Formula & Space group & System & Functional & Remark & Result & lab value \\
\hline
WMoS4 & P-6m2 & +1.5% biaxial strain in the (0001) plane, other dimensions held & GFN1-xTB (tight binding) & doubtful: it relaxed to a cell whose proportions differ from the given one's by over 8% & calculated minimum vertical band gap 0.946 eV & unstrained Mo0.5W0.5S2 (alloy, 2H, P63/mmc): smallest direct gap = 1.94 eV (80 K, reflectance spectroscopy) \\
MoReS₄ & Cm, monoclinic & - & optB88-vdW & - & electronic density of states near the Fermi level (within about 0.2 eV) 0.504 states/eV per atom & - \\
orthorhombic tridymite (O₂Si) & C222₁, orthorhombic & -1.5% uniaxial strain along [010] & SevenNet-0+D3(BJ) (machine-learned potential) & - & V/N 14.5 Å3/atom & unstrained O2Si (C2221): volume = 15.08 Å³/atom (diffraction) \\
HfSnCl8 & P2 & -1.5% uniaxial strain along [100] & PBE & doubtful & harmonic mean of the directional hole effective masses 2.470 m_0 & - \\
GeHgLi₂O₄ & C222₁, orthorhombic & - & PBE & - & average electronic part of the relative permittivity 3.930; mean long-wavelength refractive index 1.982 & - \\
B₂NP & P-4m2, tetragonal & - & r2SCAN & without LO-TO splitting & top zone-centre optical mode 922 cm^-1 & - \\
MnO₆Sr₂Ti & P4/mmm, tetragonal & - & HSE06 & not the ground state & net spin moment 0.30 μ_B/atom & - \\
Cl₄Ti & P2/c, monoclinic & on the lattice of HfCl4 & PBE+D3(BJ) & doubtful & harmonic mean of the directional hole effective masses 3.130 m_0 & - \\